We ran r²SCAN on a slab cut parallel to the (001) plane of PtAl (t ≈ 10 Å, outermost Al atoms replaced with Ga) and found that its work function Φ is 4.62 eV.

We ran LDA on a two-dimensional (2D) nanosheet of rhombohedral GeSe (R3m, no. 160) (5 layers thick) (remark: doubtful) and found that its work function Φ is 5.25 eV. Measurements on GeSe (Pnma) find a work function of 5.27 eV (photoemission).

When the (10-10) surface of TiPdGe (P-62m, no. 189) (9.5 Å thick layer) is calculated with GGA-PBEsol, the work function Φ is 4.53 eV.

When the (0 1 0) surface of HfFeSi (Pnma, no. 62) (5.9 Å thick layer) is calculated with r²SCAN (remark: doubtful), the work function Φ is 4.49 eV.

We ran r²SCAN on the (10-10) surface of β-Pd2As (11.6 Å thick layer) and found that its work function Φ is 4.82 eV.

When the (0 1 0) surface of CaSb2 (P2_1/m, no. 11) (6.4 Å thick layer) is calculated with PW91, the work function Φ is 4.09 eV.

We ran r²SCAN on the (1 1 0) surface of rock salt YBi (11.0 Å thick layer) and found that its work function Φ is 3.87 eV.

When the (10-10) surface of NbRu3Al2 (P-3m1, no. 164) (15.0 Å thick layer) is calculated with GGA-PBE, the work function Φ is 4.36 eV.